First-principles data

Within r2SCAN+U, V5HfO14 (Pca2_1) is found to have a volume of 16 Å³/atom. Within DFT (PBEsol), ZnNi8Hf2P (Pmmm) is found to have a volume of 12 Å³/atom. Within DFT (r2SCAN), LaBaSiO3N (Pnma) is found to have a volume of 15 Å³/atom. Within DFT (r2SCAN), CaReO4 (I41/amd) is found to have a volume of 15 Å³/atom. NiCuSb2 (Pmma) was studied in DFT (r2SCAN), where its volume equals 18 Å³/atom. Measurements on NiCuSb2 (P-3m1) find a volume of 18.26 Å³/atom (diffraction). ZrAgS2 (R3m) (no spin) was studied in DFT (r2SCAN), where its volume equals 20 Å³/atom. Within r2SCAN+rVV10, LaDyO2Cl2 (P4mm) is found to have a volume of 18 Å³/atom. BeCs2SiTe2Se2 (C2) was studied in DFT (r2SCAN), where its volume equals 37 Å³/atom. Within hybrid DFT (HSE06), Cu2HgIn2S5 (Cm) is found to have a volume of 22 Å³/atom. Within DFT (r2SCAN), ZnAg2Cl4 (Fd-3m) is found to have a volume of 23 Å³/atom. Within r2SCAN+rVV10, Rb3Mg3CH3Cl8 (Pmm2) is found to have a volume of 21 Å³/atom. Within DFT (r2SCAN), Hg2Cu2MnTi2 (I4/mmm) is found to have a volume of 15 Å³/atom. Within hybrid DFT (HSE06), CuCs2AsSe4 (I-4) is found to have a volume of 33 Å³/atom. Within DFT (r2SCAN), VBa3O5 (P4/mmm) is found to have a volume of 17 Å³/atom. Bi15GdTe15Se16S (P1) was studied in r2SCAN+rVV10, where its volume equals 31 Å³/atom. copper chromite (CuCr2O4) (I4_1/amd) was studied in r2SCAN+U, where its volume equals 10 Å³/atom. In experiments on it, the volume is 10.10 Å³/atom (293 K, diffraction). Ca4GeTe2 (I-42d) was studied in r2SCAN+rVV10, where its volume equals 29 Å³/atom. Ti32CuN28 (R32) was studied in DFT (r2SCAN), where its volume equals 10 Å³/atom. Within DFT (r2SCAN), RbHf5Zr2N8 (P-6m2) is found to have a volume of 13 Å³/atom. Within DFT (r2SCAN), Ga5CoTm (P4/mmm) is found to have a volume of 17 Å³/atom. Sn10Sr7As12 (P2/m) was studied in DFT (PBEsol), where its volume equals 28 Å³/atom. MnMg4Ge3O12 (R-3) was studied in r2SCAN+U, where its volume equals 10 Å³/atom. Ta7BiSr12O32 (P1) was studied in hybrid DFT (HSE06), where its volume equals 15 Å³/atom. Within DFT (r2SCAN), n = 3 Ruddlesden-Popper Ti3Ca4O10 is found to have a volume of 12 Å³/atom.